zinc blende Al0.83Sc0.17N with Y on 8.33% of the cation sites, stress-free, one quasi-random Al36Sc8Y4N48 cell by r²SCAN (remark: not checked against measurements) => a 4.526 Å
Zr3Al (Pm-3m) by RPBE => lattice constant a 4.4136 Å [measured: a = 4.37 Å (L1_2)]
Lu-doped rocksalt Al0.83Sc0.17N with 4.17% of the cation sites substituted, unstressed, disorder represented by a single Al38Sc8Lu2N48 quasirandom cell by r²SCAN (remark: not checked against measurements) => a 4.171 Å
Er-doped rocksalt AlN with 33.3% of the cation sites substituted, unstressed, disorder represented by a single Al32Er16N48 quasirandom cell by r²SCAN (remark: not checked against measurements) => a 4.443 Å
rock-salt phase of GaN containing 12.5 at.% Be (cation basis) with a compensating N-site vacancy fraction of 4.17%, unstressed, disorder represented by a single Ga42Be6N46 quasirandom cell by r2SCAN+rVV10 (remark: not checked against measurements) => a 4.217 Å
polar Pca2₁ Hf0.25Zr0.75O2 containing Y on 12.5% of cation sites together with compensating O-site vacancies on 3.12% of O sites, unstressed, disorder represented by a single Zr21Hf7Y4O62 quasirandom cell by HSE06 (remark: not checked against measurements; a more distorted form of the stress-free polar phase is lower) => a 5.258 Å, b-axis lattice constant 5.106 Å, c-axis length 5.129 Å
Mg-doped layered hexagonal ZnO (50% of cation sites, layers held flat), lattice-matched in plane to wurtzite (0001), biaxially strained by +2%, one SQS supercell (Zn24Mg24O48) by r²SCAN (remark: not checked against measurements) => a 3.319 Å, c-axis length 4.498 Å
wurtzite GaN with La on 41.7% of the cation sites, stress-free, one quasi-random Ga28La20N48 cell by LDA (remark: not checked against measurements) => a 3.480 Å, c-axis length 5.526 Å
BaZrO3 with the perovskite structure, (110) film at -2% biaxial strain, space group Imma, pseudocubic axes a ≤ b by r2SCAN+rVV10 (remark: not checked against measurements) => lattice constant a 4.182 Å, b-axis length 4.183 Å, cell length c 4.110 Å, unit-cell volume per formula unit (V/Z) 71.85 Å^3, average bond angle at the anions bridging octahedra 170.9 deg, max. cell-angle deviation from 90° 2.0 deg
La-doped layered hexagonal Al0.83Sc0.17N (12.5% of cation sites, layers held flat), unstressed, disorder represented by a single Al34Sc8La6N48 quasirandom cell by LDA (remark: not checked against measurements) => a 3.492 Å, c-axis length 4.290 Å
cation-codoped polar orthorhombic Hf0.5Zr0.5O2 containing Lu (12.5% of cation sites) and Ta (12.5% of cation sites), unstressed, disorder represented by a single Hf12Zr12Lu4Ta4O64 quasirandom cell by LDA (remark: not checked against measurements) => a 5.197 Å, b-axis lattice constant 4.998 Å, c-axis length 5.019 Å
Ca and Ge co-doped wurtzite GaN (25% and 25% of cation sites, respectively), unstressed, disorder represented by a single Ga24Ca12Ge12N48 quasirandom cell by r²SCAN (remark: not checked against measurements) => a 3.331 Å, c-axis length 5.291 Å
LaAlO3 with the perovskite structure, (001) film at +2% biaxial strain, space group Imma, pseudocubic axes a ≤ b by LDA (remark: not checked against measurements) => lattice constant a 3.823 Å, b-axis length 3.823 Å, cell length c 3.689 Å, unit-cell volume per formula unit (V/Z) 53.93 Å^3, average bond angle at the anions bridging octahedra 167.7 deg
Ge2Ni3Sr (No. 194) by r²SCAN => lattice constant a 4.0154 Å, unit cell dimension c 14.2487 Å
NaTl-type CdLi by PBEsol => lattice constant a 6.603 Å [measured: a = 6.69 Å (NaTl type)]
Pca2₁ Hf0.5Zr0.5O2 with 6.25% V on cation sites and 3.12% N on anion sites, unstressed, disorder represented by a single Hf15Zr15V2O62N2 quasirandom cell by r2SCAN+rVV10 (remark: not checked against measurements) => a 5.266 Å, b-axis lattice constant 5.020 Å, c-axis length 5.055 Å
As7Re3 (No. 229) by r²SCAN => lattice constant a 8.794 Å [measured: a = 8.714 Å (diffraction)]
Ga and Y co-doped wurtzite AlN (16.7% and 16.7% of cation sites, respectively), unstressed, disorder represented by a single Al32Ga8Y8N48 quasirandom cell by r2SCAN+rVV10 (remark: not checked against measurements) => a 3.235 Å, c-axis length 5.113 Å
polar Pca2₁ Hf0.5Zr0.5O2 containing Ba on 6.25% of cation sites together with compensating O-site vacancies on 3.12% of O sites, (111) film, +2% epitaxial strain, one Hf15Zr15Ba2O62 SQS supercell by LDA (remark: not checked against measurements; the polar phase is strongly distorted) => a 5.227 Å, b-axis lattice constant 5.037 Å, c-axis length 5.108 Å
Ir (No. 225), hydrostatic stress fixed at σ_h = 2 GPa, tensile by RPBE => lattice constant a 3.893 Å
rutile TiO2 with 1 Zr for Ti in 8 formula units, (110) film clamped to the lattice of MoO2, space group Cm, the ideal rutile cell's axes a ≤ b by r2SCAN+rVV10 (remark: not checked against measurements; for one orientation of the dopants) => lattice constant a 4.781 Å, b-axis length 4.781 Å, cell length c 2.781 Å, unit-cell volume per formula unit (V/Z) 31.75 Å^3, max. cell-angle deviation from 90° 2.3 deg
wurtzite GaN alloyed with Lu at 16.7% of the cation sites, unstressed, disorder represented by a single Ga40Lu8N48 quasirandom cell by PBEsol (remark: not checked against measurements) => a 3.269 Å, c-axis length 5.238 Å
wurtzite-type AlN with lanthanum on 25% of the cation sites, filling adjoining basal planes sequentially, fully relaxed Al36La12N48 supercell by LDA (remark: not checked against measurements) => a 3.237 Å, c-axis length 5.427 Å
anatase TiO2 with 1 B for Ti and 1 Ta for Ti in 8 formula units, lowest arrangement found, stress-free, space group P1, the ideal anatase cell's axes a ≤ b by LDA (remark: not checked against measurements) => lattice constant a 3.754 Å, b-axis length 3.765 Å, cell length c 9.438 Å, unit-cell volume per formula unit (V/Z) 33.34 Å^3, max. cell-angle deviation from 90° 1.5 deg
planar-constrained hexagonal h-AlN doped with Hf on 18.8% of cation sites and charge-balanced by 6.25% cation vacancies, unstressed, disorder represented by a single Al36Hf9N48 quasirandom cell by r2SCAN+rVV10 (remark: not checked against measurements) => a 3.377 Å, c-axis length 4.277 Å
Al2Pd (No. 225) by RPBE => lattice constant a 5.984 Å
layered hexagonal (held flat) AlN with Mg on 25% of the cation sites and Mo on 8.33% of the cation sites, stress-free, one quasi-random Al32Mg12Mo4N48 cell by r²SCAN (remark: not checked against measurements) => a 3.387 Å, c-axis length 4.231 Å
wurtzite AlN alloyed with Sc at 45.8% of the cation sites, unstressed, disorder represented by a single Al26Sc22N48 quasirandom cell by HSE06 => a 3.339 Å, c-axis length 4.934 Å
wurtzite ZnO alloyed with Cd at 25% of the cation sites, (0001) film, +2% epitaxial strain, one Zn36Cd12O48 SQS supercell by r²SCAN (remark: not checked against measurements) => a 3.397 Å, c-axis length 5.189 Å
perovskite SrHfO3 supercell of 8 formula units with 1 Sr removed and 2 H added interstitially, cell relaxed to zero stress, most favorable configuration found, in space group Pm, pseudocubic coordinate system with a ≤ b ≤ c by r2SCAN+rVV10 (remark: not checked against measurements) => lattice constant a 4.046 Å, b-axis length 4.082 Å, cell length c 4.096 Å, unit-cell volume per formula unit (V/Z) 67.64 Å^3, average bond angle at the anions bridging octahedra 156.8 deg, max. cell-angle deviation from 90° 0.1 deg
anatase TiO2, (112) film at +1% biaxial strain, space group C2/c, the ideal anatase cell's axes a ≤ b by r2SCAN+rVV10 (remark: not checked against measurements) => lattice constant a 3.780 Å, b-axis length 3.780 Å, cell length c 9.583 Å, unit-cell volume per formula unit (V/Z) 34.22 Å^3, max. cell-angle deviation from 90° 1.0 deg
perovskite-type SrHfO3 in which calcium replaces 4 of the strontium atoms in 8 formula units, one quasi-random supercell, stress: none, space group: Pm, pseudocubic axes: a ≤ b ≤ c by LDA (remark: not checked against measurements) => lattice constant a 3.983 Å, b-axis length 3.988 Å, cell length c 4.000 Å, unit-cell volume per formula unit (V/Z) 63.51 Å^3